First-principles data

Task: estimate the r²SCAN result for La4AlSn3 (Pmm2).
Answer: unit-cell parameter a 4.412 angstrom, lattice parameter b 4.827 angstrom and c-axis length 11.94 angstrom

Task: estimate the GGA-PBEsol result for a CGeSi2(010) slab (Cm) (film thickness 6.6 Å).
Answer: surface formation energy 1.20 J/m2

Task: estimate the r2SCAN+D3(BJ)-ATM result for a Cd2Mg2S5Zn(100) slab (Imm2) (film thickness 8.0 Å).
Answer: theoretical E_g 2.73 eV

Task: estimate the GGA-PBEsol result for a Cu_{Cd} center (site 1 of 2) in Cd3MgTe4 (Amm2) (1 of 12 replaced).
Answer: substitutional energy 1.31 eV

Q: What does r2SCAN0 give for Ba2GaInO5 (Cm)?
A: The theoretical E_g is 4.63 eV.

Q: What does GGA-PBEsol give for Na2AgCl3 (I4/mmm)?
A: The elastic-constant Debye temperature T_D is 242.0 K.

Q: What does HSE give for a PdRuZr2(110) slab (P4/mmm) (film thickness 4.6 Å)?
A: The work function is 3.69 eV.

Q: What does GGA-PBEsol give for C3Hf2Zr2 (P-1) (remark: doubtful: it relaxed to a cell whose proportions differ from the given one's by over 8%; without LO-TO splitting)?
A: The highest phonon wavenumber at q = 0 (without LO–TO splitting) is 637 1/cm.

Task: estimate the PET-MAD-S 1.6 (machine-learned potential) result for a S_{Se} center (site 2 of 2) in InSe3Y4 (I4/mmm) (1 of 15 replaced).
Answer: substitutional energy -0.31 eV

Q: What does r²SCAN give for the (110) surface of SrAgO2 (C2/m) (8.6 Å film)?
A: The work function is 5.66 eV.

Q: What does HSE give for a Sn_{Si} center in N2SiTi3 (P6_3/mmc) (1 of 8 replaced)?
A: The substitutional energy is 1.08 eV.

Q: What does r²SCAN give for HfCo2NiSi5 (P3m1)?
A: The unit-cell parameter a is 3.855 angstrom and the c-axis length is 9.672 angstrom.

Task: estimate the EAM (force field) result for AgAu2Cu2Pd2 (C2/m).
Answer: wavenumber of the lowest-lying optical phonon at the Brillouin zone centre (negative if imaginary) 69.74 1/cm

Q: What does GGA-PBEsol give for elemental bismuth (P6_3/mmc) (remark: doubtful)?
A: The density of states within about 0.2 eV of the Fermi energy is 0.427 states/eV per atom and the average Fermi velocity is 3.046 10⁵ m/s.

Task: estimate the r²SCAN result for Mo substituting for W (site 1 of 2) in W2Ru3Ir3 (P-6m2) (1 in 6).
Answer: unit-cell parameter a 5.477 angstrom, c-axis length 4.373 angstrom, average distance from the dopant site to its 12 nearest neighbors 2.720 angstrom and relative change in mean atomic volume -0.069 %

Task: estimate the r²SCAN result for a Nb_{Ta} center (site 3 of 4) in MoSe10Ta4 (Cm) (1 of 12 replaced) (remark: doubtful: it includes the strain energy of another functional's geometry).
Answer: substitutional energy -0.19 eV

Task: estimate the vdW-DF2 result for a 2D form of AsSnTe3 (R3m) (layer count 1).
Answer: work function 5.22 eV

Q: What does r²SCAN give for a La3NSeTe(010) slab (P2_1/m) (film thickness 6.3 Å)?
A: The surface formation energy is 0.85 J/m2.

Task: estimate the BEEF-vdW result for AgAuPd (C2).
Answer: density of states within about 0.2 eV of the Fermi energy 0.309 states/eV per atom

Task: estimate the r2SCAN+SOC result for an Al4InIr5(101) slab (P4/mmm) (film thickness 8.8 Å).
Answer: density of states within about 0.2 eV of the Fermi energy 0.427 states/eV per atom

Task: estimate the SevenNet-l3i5 (machine-learned potential) result for a neutral N vacancy in PbC2N2S2 (C2/c) (28-atom cell, from the pure elements).
Answer: defect formation enthalpy ΔH_f 2.44 eV

Task: estimate the GGA-PBEsol result for SiGe3C4 (Amm2).
Answer: polycrystalline longitudinal sound velocity 8.311 km s⁻¹, shear sound speed (polycrystalline) 5.015 km s⁻¹ and elastic-constant Debye temperature T_D 720.2 K

Task: estimate the WC result for a neutral P_{i} center in AlIn3P2Sb2 (Cmm2) (32 atoms per supercell).
Answer: total magnetization of the cell 0.928 μB and largest atomic spin magnetic moment 0.314 μB

Task: estimate the HSE result for the (110) surface of Ti2TaNbC4 (P4mm) (11.0 Å film) (remark: doubtful: it includes the strain energy of another functional's geometry).
Answer: surface formation energy 1.73 J/m2

Task: estimate the r2SCAN+SOC result for NbMo2Rh (Ama2).
Answer: theoretical E_g 0.00 eV

Task: estimate the r2SCAN+D4 result for a 2D form of Al2MgSe4 (R-3m) (2 layers thick).
Answer: m_e* 0.18 m0

Q: What does PBEsol+DMFT give for MnCu2In (Fm-3m)?
A: The largest paramagnetic-state d-shell local moment at long times is 3.573 μB and the maximum short-time (τ = 0) d-shell moment is 3.695 μB.

Task: estimate the r2SCANh result for B4PAsSb2 (I-42m).
Answer: theoretical max. energy gap near E_F 1.360 eV and theoretical energy gap between occupied and unoccupied states 1.360 eV

Task: estimate the r2SCAN+rVV10 result for a neutral V_{W} center in ClFeO4W (P4/nmm) (28 atoms per supercell) (remark: not the ground state; doubtful: the result may have an error that comes from the set-up or the analysis).
Answer: largest atomic spin magnetic moment 2.518 μB

Task: estimate the r²SCAN result for a Sc_{Mg} center (site 2 of 2) in clinopyroxene magnesium metagermanate (C2/c) (1 of 8 replaced).
Answer: theoretical max. energy gap near E_F 3.206 eV and theoretical energy gap between occupied and unoccupied states 0.000 eV
In the lab, undoped MgGeO3 (Pbca) shows an optical gap of 5.68 eV (polycrystal, 295 K, diffuse reflectance).

Q: What does WC give for an AuCl2K(100) slab (C2/m) (film thickness 12.2 Å)?
A: The conduction band minimum below the vacuum level is 2.65 eV.

Q: What does GGA-PBEsol give for Ag2Al2STe3 (C2)?
A: The m_e* is 0.13 m0.